First-principles data

| crystal | space group | case | observed | theory | remark | result |
|---|---|---|---|---|---|---|
| α-lithium oxide | - | - | optical gap 6.6 eV (optical absorption) | r²SCAN | - | theoretical band gap 5.74 eV |
| (100)-oriented K2NbO4Rb surface | #121 | 14.8 Å slab | - | HISS | - | theoretical smallest direct gap 4.974 eV |
| Ag2Al | Cm | neutral Al vacancy (site 1 of 2), 36-atom cell | - | LDA | - | density of states within about 0.4 eV of the Fermi level 0.288 states/eV per atom |
| (100)-oriented GeV5 surface | #65 | 6.2 Å slab | - | r²SCAN | - | mean distance to the nearest neighbour 2.527 Å; distance between the film's outermost nuclei 4.191 Å; shortest distance between two atoms 2.490 Å |
| (110)-oriented Co3Sc2Zr surface | #123 | 8.8 Å slab | - | r2SCAN+rVV10 | - | density of states within about 0.2 eV of the Fermi level 0.601 states/eV per atom; spin polarisation near the Fermi level -3.62 %; largest spin moment on one atom 1.430 μB |
| tetragonal PTO | - | - | - | HSE06 | doubtful: it relaxed to a cell whose proportions differ from the given one's by over 8% | theoretical band gap 3.16 eV |
| (010)-oriented Mn2Rh3Si surface | #65 | 18.9 Å slab | - | HSE06 | doubtful: it includes the strain energy of another functional's geometry | surface energy 2.02 J/m² |
| Heusler AlCo2Ta | - | - | ordered moment 0.75 μB (for Co) | rev-vdW-DF2 | - | density of states within about 0.4 eV of the Fermi level 0.559 states/eV per atom; spin polarisation near the Fermi level -2.44 %; largest spin moment on one atom 0.980 μB |
| Hf3S2Se8Zr2 | #8 | atomically thin sheet, thickness 1 layer | - | r2SCAN+rVV10 | - | electron affinity 5.08 eV |
| WMoS3Se | Imm2 | Fe substituting for Mo (site 1 of 2), 1 in 4 | - | BEEF-vdW | - | net spin moment of the cell 2.009 μB; largest spin moment on one atom 1.901 μB |
| stannite CuGaSe4Zn2 | #121 | - | - | PBEsol | - | volume 22.0 Å³ per atom |
| (110)-oriented AlBiPt2Zr2 surface | #122 | 11.2 Å slab | - | r²SCAN | doubtful: the gap is so narrow that the bands may be crossed or inverted | theoretical band gap 0.02 eV |
| Cd2MgZnO4 | P1 | - | - | mBJ | - | hole mass (harmonic mean over directions) 1.316 m_e |
| (110)-oriented AlMg3Sc4 surface | #123 | 7.4 Å slab | - | PBEsol | - | theoretical band gap 0.00 eV |
| BaGa6Zn2 | #123 | substitutional Li on the Ga site (10-fold site), 1/24 substitution | - | HSE06 | - | substitution energy -0.77 eV |
| Pt2Sn3 | #194 | substitutional Sc on the Sn site (10-fold site), dopant: Sc, 16.7% | - | HSE06 | - | density of states within about 0.4 eV of the Fermi level 0.233 states/eV per atom |
| Ir6Ti6YZr5 | #8 | middle pair | - | r²SCAN | - | lattice constant a 9.006 Å; lattice constant b 16.24 Å; lattice constant c 9.009 Å; shortest distance between the two Y atoms 5.254 Å |
| BaMg4Pd | #51 | neutral Mg on the Pd site, 24-atom supercell, referenced to the pure elements | - | r²SCAN | - | formation energy 2.20 eV |
| I2Mg2Se | #164 | atomically thin sheet, thickness 1 layer | - | HSE06+D3 | - | theoretical smallest direct gap 4.026 eV |
| B2 TiRu | Pm-3m | Sc substituting for Ru, 6.25% Sc | - | BEEF-vdW | - | density of states within about 0.4 eV of the Fermi level 0.487 states/eV per atom |
| (100)-oriented As2HfS2Zr surface | #44 | 7.1 Å slab | - | PBEsol | - | surface energy 1.42 J/m² |
| TiAl3-type Pd3In | I4/mmm | Ni substituting for In, 1 in 8 | - | PBEsol | - | density of states within about 0.4 eV of the Fermi level 0.833 states/eV per atom; spin polarisation near the Fermi level -8.85 %; net spin moment of the cell 0.918 μB; largest spin moment on one atom 0.668 μB |
| (100)-oriented Ge3Sn surface | #5 | H-capped slab of thickness 4.2 Å | - | r²SCAN | - | theoretical smallest direct gap 2.228 eV |
| AlInSrTe4 | #125 | - | - | r2SCAN+rVV10 | - | volume 34.8 Å³ per atom |
| (11-20)-oriented AsHgSb surface | #156 | 15.8 Å slab | - | BEEF-vdW | - | work function 4.38 eV |
| Co2VZr3 | #42 | - | - | r2SCAN-L | - | density of states within about 0.4 eV of the Fermi level 1.302 states/eV per atom |
| (110)-oriented Cs2F6NaTi surface | #225 | 12.3 Å slab | - | HSE06 | - | theoretical band gap 2.73 eV |
| Fe6GaGe | #187 | neutral N at an interstitial site, 24-atom supercell, referenced to the pure elements | - | MACE-MPA-0 (machine-learned potential) | - | formation energy -0.23 eV |
| (010)-oriented silicon surface | #12 | H-capped slab of thickness 7.7 Å | bulk Si (Fd-3m): smallest direct gap 3.34 eV (at zone centre) | HSE06 | - | theoretical smallest direct gap 2.977 eV; surface energy relative to the bulk and H2 molecules 0.105 J/m² |
| CrGa2Ir | #225 | substitutional Ru on the Ir site, 1/8 substitution | - | PBEsol+DMFT | - | largest lasting moment of a d shell in the paramagnet 3.104 μB; largest instantaneous moment of a d shell 3.413 μB |
| Cr4GeSe8 | #216 | neutral interstitial Se, cell size N_atoms = 26 | - | r2SCAN+rVV10 | - | density of states within about 0.4 eV of the Fermi level 0.179 states/eV per atom; spin polarisation near the Fermi level 39.34 %; net spin moment of the cell 22.16 μB; largest spin moment on one atom 3.000 μB |
| InSiTe3 | #162 | - | - | HSE06 | - | theoretical widest gap near the Fermi level 0.973 eV; theoretical gap between filled and empty levels 0.973 eV |